GGA-PBE gives GaAlP₂ (gallium aluminum phosphide) in P3m1 (under 2 GPa pressure) a mean atomic volume of 20.6 Å3/atom. GGA-PBEsol predicts that HfZr₂TiO₈ (hafnium zirconium titanium oxide) in Amm2 has a formation energy per atom of -3.37 eV atom⁻¹. CHGNet 0.3.0 (machine-learned potential) predicts that low cristobalite (silica) has a mean atomic volume of 15.5 Å3/atom. Experiment gives it a volume of 14.27 Å³/atom (diffraction). DFT-LDA predicts that SnBe₂SiN₄ in Aem2 (remark: doubtful) has a conduction-band effective mass of 0.47 mₑ. PBE+U predicts that NaV2O5 in Pmmn (remark: doubtful: a reported test of magnetic order or of stability may not show what is said of it) has a net magnetic moment μ of 0.12 μB per atom. GGA-PBEsol predicts that LiMn₄O₈ (lithium manganese oxide) in R3̄m (remark: doubtful) has a DOS within ~0.4 eV of EF of 0.311 states/eV per atom and a spin polarization near the Fermi level of -98.72 %. r2SCAN+rVV10 gives Al₄Se₃S in P3m1 an orientationally averaged effective hole mass (harmonic average) of 0.538 mₑ. GGA-PBEsol predicts that AlB2-type vanadium diboride in P6/mmm has a mean atomic volume of 7.7 Å3/atom. Experimentally, VB2 (P6/mmm) has a volume of 7.93 Å³/atom (295 K, diffraction). MEAM (force field) predicts that the Mn-Fe-Ni compound MnFe₂Ni₂ in P4/mmm has an elastic stiffness constant C44 of 70.83 GPa. GGA-PBEsol gives SnSi₂O₆ in C2/c (-0.5% isotropic strain within the (100) plane) a distance from O to its farthest first-shell neighbor of 1.680 Å and a strain component in the direction normal to (100) of 0.331 %. MACE-MPA-0+D3(BJ) (machine-learned potential) gives β-indium monoselenide (+0.5% isotropic strain within the (0001) plane) (remark: without LO-TO splitting) a highest Γ-point phonon frequency of 220 cm-1. When unstrained InSe (P63/mmc) is measured, the highest zone-centre phonon is 227 cm⁻¹ (micro-Raman at room temperature). PBE+D3(BJ) predicts that ScSbSe₂Te in R3m has an elastic stiffness constant C13 of 19.14 GPa, an elastic stiffness constant C33 of 52.72 GPa, an elastic stiffness constant C44 of 19.94 GPa and a polycrystalline Poisson's ratio ν (Hill average) of 0.252.